Simulation summary

| Crystal | Symmetry | Case | Functional | Volume per atom [Å^3/atom] | experiment |
|---|---|---|---|---|---|
| cubic IrLiIn2 | Fm-3m | - | PET-MAD-S 1.6 (machine-learned potential) | 17.0 | volume = 16.88 Å³/atom (diffraction) |
| cubic ReO3 | - | +1.5% uniaxial deformation along [111] | MS-B86bl | 13.6 | unstrained ReO3 (Pm-3m): volume = 13.02 Å³/atom (diffraction) |
| cubic MgZrRuRh | F-43m | - | DFT-PBEsol | 15.8 | - |
| trigonal MgCd2As2 | P-3m1 | - | DFT-r2SCAN | 22.3 | - |